DFT results

- ordered Sc₀.₅Al₀.₅N (P4/mmm), (110) in-plane biaxial strain of -1.6%: DFT-PBEsol (remark: without LO-TO splitting) top optical phonon 669 cm-1
- cubic ZrBaO₃, under an applied pressure of 12 GPa: rigid-ion Morse (force field) (remark: without LO-TO splitting) top optical phonon 932 cm-1; vs observed: ZrBaO3 (cubic perovskite, Pm-3m) at ambient pressure: highest zone-centre phonon 516 cm⁻¹ (single crystal, infrared reflectivity with Kramers-Kronig analysis)
- TaLuO₄ (P-4m2): MACE-MPA-0+D3(BJ) (machine-learned potential) (remark: without LO-TO splitting) top optical phonon 676 cm-1
- C₃Si (P3m1): DFT-PBEsol (remark: without LO-TO splitting) top optical phonon 1107 cm-1
- PtFeGe₂ (P2₁): PET-OMat-S (machine-learned potential) (remark: without LO-TO splitting) top optical phonon 276 cm-1
- CuAu-ordered InGaSb2 (P-4m2), -1% biaxial strain in the (001) plane: PET-OMAD-S+D3(BJ) (machine-learned potential) (remark: without LO-TO splitting) top optical phonon 213 cm-1
- NiIrGeSi (Pm): SevenNet-0 (machine-learned potential) (remark: doubtful: it relaxed to a cell whose proportions differ from the given one's by over 8%; without LO-TO splitting) top optical phonon 365 cm-1
- ordered Mg₀.₅Hg₀.₅Se (R3m): PET-OMAD-S (machine-learned potential) (remark: without LO-TO splitting) top optical phonon 266 cm-1
- Pd₄Ir₄GeSi₇ (Pm): PET-OMat-S (machine-learned potential) (remark: without LO-TO splitting) top optical phonon 408 cm-1
- B2 RbI, (001) in-plane biaxial strain of -2%: RPBE (remark: without LO-TO splitting) top optical phonon 43 cm-1; vs observed: RbI (Fm-3m): highest zone-centre phonon 76 cm⁻¹ (film, far-infrared transmission)
- ordered PbS₀.₅Se₀.₅ (P4/nmm), [100], [001] shear strain component = +1.5%: DFT (LDA) (remark: without LO-TO splitting) top optical phonon 184 cm-1
- ordered Sn₀.₂₅Si₀.₇₅ (P-4m2): PET-OMat-S (machine-learned potential) (remark: without LO-TO splitting) top optical phonon 445 cm-1
- Hg₃Cd₃S₅Se (P3m1): PET-OMAD-S (machine-learned potential) (remark: without LO-TO splitting) top optical phonon 289 cm-1
- Ga₂Th (P6/mmm), (0001)-plane biaxial strain: +1.5%, cell clamped out of plane: PET-OMat-S (machine-learned potential) (remark: without LO-TO splitting) top optical phonon 237 cm-1
- SnSi₂Ge₃ (Imm2): DFT-PBEsol (remark: without LO-TO splitting) top optical phonon 397 cm-1
- CsCl-type TlCa, [001], [110] shear strain component = +2.25%: PET-OMat-S (machine-learned potential) (remark: without LO-TO splitting) top optical phonon 125 cm-1
- SnC (Pnnm): DFT-PBEsol (remark: without LO-TO splitting) top optical phonon 969 cm-1
- MgIn3 (Pm-3m): DFT (LDA) (remark: without LO-TO splitting) top optical phonon 168 cm-1
- InYB₂N₄ (R3m): PET-OMAD-S+D3(BJ) (machine-learned potential) (remark: without LO-TO splitting) top optical phonon 840 cm-1
- Na₃B₂Ta₂NbO₁₂ (Amm2): SevenNet-l3i5 (machine-learned potential) (remark: without LO-TO splitting) top optical phonon 1339 cm-1
- Ti6GaPb (P-6m2): PET-OMat-S (machine-learned potential) (remark: without LO-TO splitting) top optical phonon 264 cm-1
- TaSbO₅ (P2/m): DFT-PBEsol (remark: without LO-TO splitting) top optical phonon 965 cm-1
- Bi₂Mg₂Ca (P-3m1), uniaxial [1-100] strain of +0.5%: PET-OMat-S (machine-learned potential) (remark: without LO-TO splitting) top optical phonon 223 cm-1
- Zn₂HgSeTe₂ (P3m1), (0001) in-plane biaxial strain of -3.6%: DFT-PBEsol (remark: without LO-TO splitting) top optical phonon 222 cm-1